DFT results

Task: estimate the r²SCAN+rVV10 result for ordered Sn0.5Si0.5O2 [Pbcn].
Answer: formation enthalpy -2.47 eV atom⁻¹

Q: What does r2SCAN give for Li2O3Si [C2/m]?
A: The magnetic moment per atom is 0.00 μB/atom.

Task: estimate the r2SCAN result for NaSr2Al5P [Imm2] (no spin).
Answer: mass per unit volume 2.84 g/cm^3, energy of cohesion 3.19 eV atom⁻¹ and N(EF) 0.132 per eV per atom

Q: What does r²SCAN+rVV10 give for Cl4Cs2I2Pt [I4/mmm]?
A: The formation enthalpy is -1.35 eV atom⁻¹.

Task: estimate the r²SCAN+U result for Mn3O6W [Pa-3].
Answer: net magnetization after relaxing the spin orientations 0.00 T and energy of the FM state above the lowest magnetic order (collinear or noncollinear) 50 meV per magnetic atom

Task: estimate the a test of r²SCAN+U's magnetic order (no splitting calculated) result for CeCl3F3Mn [Cc] (remark: not an altermagnet).
Answer: average altermagnetic spin splitting (HSE06) 0.000 eV

Task: estimate the PBEsol result for Sb4Zr5 [P63/mcm].
Answer: bulk modulus K 119 GPa

Q: What does r2SCAN give for the (101) surface of Fe4Pt3Ga [I4/mmm]?
A: The surface formation energy is 1.77 J/m^2.

When NiPt (P4/mmm) is measured, the formation enthalpy is -19 kJ/mol (298 K, calorimetry).
Q: What does r2SCAN give for NiPt [R-3m]?
A: The formation enthalpy is -0.11 eV atom⁻¹.

Task: estimate the r2SCAN result for Au3Bi2CsFr2 [R-3m].
Answer: formation enthalpy -0.44 eV atom⁻¹

Task: estimate the r2SCAN result for AlCu3O6 [R3] (remark: the magnetic order is undecided).
Answer: magnetic moment per atom 0.20 μB/atom

Task: estimate the r2SCAN result for CrNbPt5 [Amm2].
Answer: cell volume per atom 15.2 Å^3/atom

Task: estimate the PBEsol+DMFT at 600 K with a fixed double counting, paramagnetic result for Al2Mn [C2/c] (double counting: fixed, bands: pbesol, kelvin: 600).
Answer: DMFT spectral gap in the paramagnetic state 0.0 eV, DMFT mass renormalization 4.64, γ per formula unit (DMFT) 36.4 mJ/(mol K²), largest long-lived local moment along one axis in paramagnetic DMFT 1.91 μ_B and maximum root-mean-square z component of the instantaneous local moment in DMFT 2.60 μ_B

In the lab, Se3Th2 (Pnma) shows a formation enthalpy of -936 kJ/mol (298 K, static bomb calorimetry).
Q: What does r2SCAN give for Se3Th2 [Pmc21]?
A: The formation enthalpy is -1.85 eV atom⁻¹.

Task: estimate the r²SCAN+rVV10 result for Ag2CoS3Zn [P63/mmc].
Answer: formation enthalpy -0.16 eV atom⁻¹

Q: What does r²SCAN+rVV10 give for Sc2Te5W [C2/m]?
A: The magnetic moment per atom is 0.00 μB/atom.